Formula; Space group; Case; lab value; Theory; Result
CuF; F-43m; -; -; r²SCAN-L; magnetic moment 0.0 μB/atom
Cl4 Cs2 Cu1; Pnma, no. 62; -; -; r²SCANh; formation energy -1.7 eV/atom
Rb2CO3; P21/c; -; -; HSE06+D3; "lattice constant a 5.836 Å; lattice constant b 10.100 Å; lattice constant c 7.098 Å; cell angle β 99.02 degrees"
K3NaSn3Se8; P4/nbm; -; -; r²SCAN; formation energy -0.9 eV/atom
monoclinic NaSbS2; C2/c, no. 15; structure from r2SCAN relaxation; NaSbS2 (alloy, Fm-3m): smallest direct gap 2.0 eV (film, optical absorption); HSE; calculated least direct gap 1.59 eV
Fe12 O19 Sr1; P63/mmc, no. 194; -; volume 10.81 Å³/atom (293 K, diffraction); GGA-PBE; volume 10 Å³/atom
NaCl-type SrO; -; -; C44 59 GPa (cubic, single crystal, 300 K); LAK; "elastic constant C33 184 GPa; elastic constant C44 57.2 GPa; elastic constant C66 57.2 GPa"
Cd1 Te1; -; -; C44 20.4 GPa (cubic); GGA-PBE; "elastic constant C33 46.1 GPa; elastic constant C44 18.6 GPa; elastic constant C66 18.6 GPa"
Cl1 Cr1 O1; Pmmn, no. 59; -; a = 3.179 Å (on the paper's own axes); HSEsol; "lattice constant a 3.157 Å; lattice constant b 3.828 Å; lattice constant c 8.210 Å"
S11 Ta2 Tl4; P-1, no. 2; geometry optimized at the r²SCAN+rVV10 level; -; LC-ωPBE; calculated band gap 6.7 eV
Na2 O11 Ta4; R-3c, no. 167; structure from r2SCAN relaxation; smallest direct gap 4.5 eV (powder, UV-vis diffuse reflectance); r²SCAN0; calculated least direct gap 6.25 eV
Ni1 Sc1; Pm-3m, no. 221; -; a = 3.171 Å (polycrystal, X-ray diffraction); r²SCAN0; lattice constant a 3.138 Å